First-principles data

crystal, space group, case, experimental value, functional, remark, theoretical E_g [eV]
ordered AlSb0.25P0.75, P2_1, -, -, r2SCAN+D3(BJ)-ATM, -, 0.9
Li3LuBr6, R3, -, -, TASK, -, 6.2
PbMnF6, R-3, on the lattice of PbReF6, -, r2SCAN, doubtful: it relaxed to a cell whose proportions differ from the given one's by over 8%, 3.0
wurtzite BP, -, +2% uniaxial deformation along [11-20], unstrained BP (F-43m): band gap = 2.0 eV (300 K), GW (G0W0 from HSE06), -, 1.7